Calculated properties

With AMSET without the carriers' screening of phonons (r2SCAN's bands fitted to HSE06's, with spin-orbit coupling), we obtain for MgAl2GeN4 (Pmn2_1, no. 31) (temperature: 300, bands: hse06, carriers: holes, doping: 19) a μ_p at 300 K from AMSET of 69 cm²/(V s), a hole mobility μ_h at 300 K along the second-highest-mobility axis (AMSET) of 23 cm²/(V s), a polar optical phonon (POP) fraction of intrinsic hole scattering at 300 K of 49 %, an intrinsic hole–polar-phonon scattering rate at 300 K of 11.6 per ps, an AMSET-calculated mobility at 300 K for a hole concentration of 10¹⁹ cm⁻³ of 23 cm²/(V s) and a hole conductivity σ_p from AMSET (10¹⁹ holes/cm³, 300 K) of 38 S/cm.
Calculations on Zn2InSbN4 (Pmn2_1, no. 31) with HSE06 yield a theoretical electronic band gap of 1.43 eV.
With Boltzmann equation in r2SCAN, we obtain for CuMg2AlSe4 (Pmn2_1, no. 31) (temperature: 300) an avg. lattice thermal conductivity (LTC) at 300 K with the r2SCAN meta-GGA of 4.5 W/mK, a smallest eigenvalue of the κ_L tensor at 300 K (r2SCAN-BTE) of 4.19 W/mK, a κ_L anisotropy (max/min) at 300 K from the r²SCAN phonon BTE of 1.19, a mean ratio of phonon line width to phonon frequency at 300 K (DFT-BTE, r2SCAN) of 1.85 % and a fractional contribution of intermode tunnelling to κ_ph at T = 300 K from the phonon Boltzmann equation in r2SCAN of 3.04 %.
Calculations on AgAlSiTe4 (I-4, no. 82) with at 0 K, r2SCAN yield a largest clamped electro-optic coefficient of 5.93 pm/V, a maximum clamped electro-optic figure of merit n³r/ε (ε along the field) of 14.24 pm/V and a max. n³r^S of 144.8 pm/V.
Calculations on the (150) facet of YPtIn4 (Cmcm, no. 63) with r²SCAN yield a vacuum work function of 4.04 eV.
Calculations on wurtz-stannite AgCd2GaS4 with HSE06 yield a theoretical electronic band gap of 2.23 eV. Experiment gives it an optical gap of 2.15 eV (orthorhombic, 300 K).
Calculations on Ti3CuO (Cmcm) with r²SCAN yield an atomic volume of 13.0 Å³/atom.
With r²SCAN, we obtain for BaCdS2 (Pnma, no. 62) a modulus of rigidity of 21 GPa and an E-modulus of 52 GPa.
Calculations on HgSn3SbP (P2_1/m, no. 11) with r2SCAN+rVV10, for the best-conducting or the mean polarisation (remark: above a zero of ε1 at 0.70 eV that is too damped to count) yield a lowest plasmon energy for the most conductive or the average polarisation of 13.77 eV.
With r²SCAN, we obtain for Cr3BO6 (Pnma) a ρ_calc of 4.77 g cm⁻³, an energy above the lowest-energy combination of other phases of 20 meV per atom and a cohesive energy per atom of 5.83 eV atom⁻¹.
With r2SCAN0, of the electrons alone, at long wavelengths, we obtain for Bi2Al4O9 (Pbam, no. 55) a n_max − n_min of 0.076 and a refractive index of 1.908.
With r²SCAN, we obtain for KAuSn (C2/m) a magnetic moment per atom of 0.00 μB per atom.
Calculations on La2Ni2Ag (Cmmm, no. 65) with r²SCAN yield a ρ_calc of 7.62 g cm⁻³, an energy above the lowest-energy combination of other phases of -11 meV per atom, a cohesive energy per atom of 4.29 eV atom⁻¹ and a DOS(E_F) of 0.79 per eV per atom.
Calculations on the (10-1) facet of Lu2GeO5 (C2/c, no. 15) with r²SCAN yield a specific surface energy of 1.06 J m⁻².
Calculations on AcAlO3 (Pm-3m, no. 221) with r²SCAN yield a ΔH_f of -3.60 eV atom⁻¹.
With HSE06, we obtain for magnesium tantalate (MgTa2O6) (Pbcn, no. 60) a theoretical minimum direct band gap of 4.88 eV, a theoretical E_g^SOC of 4.72 eV, a ρ_calc of 7.93 g cm⁻³ and an energy above the lowest-energy combination of other phases of -35 meV per atom. Experiment gives MgTa2O6 (P42/mnm) a band gap of 4.28 eV (absorption edge in optical transmission).